Simulation summary

In experiments on LaP (Fm-3m), a = 6.025 Å (NaCl type).
Task: estimate the vdW-DF3-opt2 result for NaCl-type lanthanum phosphide.
Answer: lattice constant a 6.013 Å

As measured, As2 Eu1 In2 (P63/mmc) has a = 4.207, c = 17.849 Å (hexagonal, single crystal, 150 K, single-crystal X-ray diffraction).
Task: estimate the LAK result for As2 Eu1 In2 (space group P6$_{3}$/mmc).
Answer: lattice constant a 4.309 Å and lattice constant c 18.294 Å

Experimentally, Ba2InSbSe5 (Cmc21) has a = 4.305, b = 18.968, c = 13.034 Å (153 K, diffraction, on the paper's own axes).
Task: estimate the r²SCAN+rVV10 result for Ba2InSbSe5 (space group Cmc21).
Answer: lattice constant a 4.304 Å, lattice constant b 19.022 Å and lattice constant c 13.157 Å

Experiment gives TmFeO3 (Pnma) a = 5.576, b = 7.584, c = 5.251 Å (diffraction, on the paper's own axes).
Q: What does revPBE give for orthoferrite TmFeO$_{3}$?
A: The lattice constant a is 5.634 Å, the lattice constant b is 7.690 Å and the lattice constant c is 5.257 Å.

As measured, Bi1 Cl1 O2 Pb1 (Cmcm) has a = 5.627, b = 12.425, c = 5.575 Å (diffraction, on the paper's own axes).
Q: What does revTPSS give for Bi1 Cl1 O2 Pb1 (space group Cmcm)?
A: The lattice constant a is 5.651 Å, the lattice constant b is 12.349 Å and the lattice constant c is 5.601 Å.

When TmPt3 (Pm-3m) is measured, a = 4.042 Å (ordered Cu3Au type).
Q: What does SCAN give for AuCu3-type TmPt$_{3}$?
A: The lattice constant a is 4.018 Å.

In the lab, Y3Sc2Al3O12 (Ia-3d) shows a = 12.271 Å (diffraction).
Q: What does HSEsol give for yttrium scandium aluminum garnet (space group Ia-3d)?
A: The lattice constant a is 12.230 Å.

Experiment gives BiVO4 (I41/a) a = 5.147, c = 11.722 Å (tetragonal scheelite type).
Task: estimate the LDA result for tetragonal scheelite BVO (space group I4$_{1}$/a).
Answer: lattice constant a 5.063 Å and lattice constant c 11.433 Å

When InGaO3 (P63/mmc) is measured, a = 3.31, c = 12.039 Å (diffraction).
Q: What does PBEsol give for InGaO$_{3}$ II?
A: The lattice constant a is 3.328 Å and the lattice constant c is 12.059 Å.

In the lab, YIr2 (Fd-3m) shows a = 7.524 Å (diffraction).
Task: estimate the PBE0 result for C15 YIr$_{2}$ (space group Fd-3m).
Answer: lattice constant a 7.517 Å

In experiments on ScRu (Pm-3m), a = 3.203 Å (CsCl type).
Task: estimate the r²SCAN+D3 result for B2 ScRu (space group Pm-3m).
Answer: lattice constant a 3.175 Å

In experiments on Rh2FeSn (I4/mmm), a = 4.15, c = 6.912 Å (tetragonally distorted Heusler, 293 K).
Q: What does r²SCAN+D4 give for tetragonal Heusler Rh$_{2}$FeSn?
A: The lattice constant a is 4.120 Å and the lattice constant c is 6.974 Å.

Experimentally, Ga4SnSe7 (Pc) has a = 7.577, b = 6.666, c = 13.023 Å (293 K, X-ray diffraction, on the paper's own axes).
Task: estimate the r²SCAN0 result for Ga4SnSe7 (space group Pc).
Answer: lattice constant a 7.621 Å, lattice constant b 6.721 Å, lattice constant c 13.109 Å and cell angle β 106.36 degrees

When Sb2Te2Se (R-3m) is measured, a = 4.178, c = 29.896 Å (rhombohedral tetradymite, 300 K, hexagonal setting, powder XRD).
Q: What does r²SCAN+rVV10 give for tetradymite-type Sb$_{2}$Te$_{2}$Se (space group R-3m)?
A: The lattice constant a is 4.199 Å and the lattice constant c is 30.499 Å.

In the lab, Fe2P (P-62m) shows a = 5.865, c = 3.456 Å (Fe2P type).
Task: estimate the r²SCANh result for barringerite (diiron phosphide).
Answer: lattice constant a 6.064 Å and lattice constant c 3.372 Å

In the lab, PrRu4P12 (Im-3) shows a = 8.042 Å (filled skutterudite).
Task: estimate the PBE result for filled skutterudite PrRu4P12.
Answer: lattice constant a 8.105 Å